compound; symmetry; case; theory; remark; result; measured
Sr₄Ag₃AuBi₄; Cm, no. 8; -; r²SCAN; -; average volume per atom 30.1 Å³ per atom; -
Cu₂ZnGeTe₄; I4̄, no. 82; -1% (001) biaxial strain; r²SCAN; -; average volume per atom 26.9 Å³ per atom; -
NiAs-type IrSn; P6₃/mmc, no. 194; under 1.5 GPa; optB86b-vdW; -; "density of electronic states g(E) within roughly 0.2 eV on either side of the Fermi level 0.387 states/eV per atom; Fermi velocity averaged over the Fermi surface 7.851 10⁵ m/s"; -
Ba2MnTeO6; Fm-3m; -0.75% biaxial strain in the (001) plane; r²SCAN; not the ground state; average volume per atom 13.8 Å³ per atom; unstrained Ba2MnTeO6 (Fm-3m): volume = 13.91 Å³/atom (diffraction)
Ni3O4; Cmmm; -; r2SCAN+rVV10; "not the ground state; doubtful"; E_f -0.89 eV/atom; -
In₃Al₂P₂As₃; R3m, no. 160; -; r²SCAN; -; m_h* (harmonic average over directions) 0.184 mₑ; -
CuZn₂Ga; Pmm2, no. 25; -; GGA-PBEsol; -; intrinsic resistivity at 300 K 8.2 μΩ-cm; -
TiHfSb; I4/mmm; on the lattice of TiTaSb; HSE; without LO-TO splitting; maximum zone-center phonon frequency (no LO-TO splitting) 271 cm^-1; -
Fe₂Ni₃Au; P4/mmm, no. 123; lattice fixed to that of Fe₂Ni₃Cu; r²SCAN; -; "density of electronic states g(E) within roughly 0.2 eV on either side of the Fermi level 0.638 states/eV per atom; spin polarization P close to the Fermi level -59.62 %; highest spin moment of any atom 2.912 μ_B"; -
L12 Fe₃Pt; Pm3̄m, no. 221; -; TM; -; "density of electronic states g(E) within roughly 0.2 eV on either side of the Fermi level 1.072 states/eV per atom; Fermi velocity averaged over the Fermi surface 3.133 10⁵ m/s; spin polarization P close to the Fermi level -62.81 %; highest spin moment of any atom 2.737 μ_B"; ordered moment = 2.7 μB (ordered fcc, for Fe)
ScBrI₂; C2/m, no. 12; under 1.5 GPa; r2SCAN+D3(BJ); -; average volume per atom 32.8 Å³ per atom; -
LaSr2Ca3; P4/mmm; -; HSE; -; calculated band gap 0.00 eV; -
LaHf₂Zn; P4/mmm, no. 123; -; SevenNet-l3i5 (machine-learned potential); -; "Hill shear modulus 20.95 GPa; Young's modulus (Voigt–Reuss–Hill average) 57.64 GPa; C11 91.59 GPa; C12 59.77 GPa; C13 74.28 GPa; C33 113.3 GPa"; -
AlCdPt₂In₂; P4̄m2, no. 115; -; GGA-PBEsol; without LO-TO splitting; maximum zone-center phonon frequency (no LO-TO splitting) 231 cm^-1; -
ZrVNb₂N₄; Pmm2, no. 25; -; HSE; -; density of electronic states g(E) within roughly 0.2 eV on either side of the Fermi level 0.353 states/eV per atom; -
Y2CoNiSe6; R-3; -; GGA-PBEsol; -; compression modulus 96 GPa; -